Computed values

## orthorhombic As2Cd (C2221, No. 20)
r2SCAN results
formation energy per atom: -0.1 eV atom⁻¹
measured: As2Cd (I4122): formation enthalpy = -23.4 kJ/mol (emf of a molten-salt cell)

## orthorhombic Hf2MoSn3Ta6 (Cccm, No. 66)
r2SCAN results
formation energy per atom: -0.1 eV atom⁻¹

## monoclinic Ba2F7Tl (P21/c, No. 14)
r2SCAN+rVV10 results
formation energy per atom: -3.4 eV atom⁻¹

## trigonal Ge3Se2Te (P3m1, No. 156)
r2SCAN+rVV10 results
formation energy per atom: -0.1 eV atom⁻¹

## cubic Au3Sb4Tm3 (I-43d, No. 220)
r2SCAN results
formation energy per atom: -0.9 eV atom⁻¹

## triclinic Cl2FGaO3S (P1, No. 1)
r2SCAN+rVV10 results
formation energy per atom: -1.5 eV atom⁻¹

## monoclinic F4InTb (Cm, No. 8)
r2SCAN results
formation energy per atom: -3.5 eV atom⁻¹

## monoclinic BaCs3SbTe3Zr (P21/c, No. 14)
r2SCAN results
formation energy per atom: -1.2 eV atom⁻¹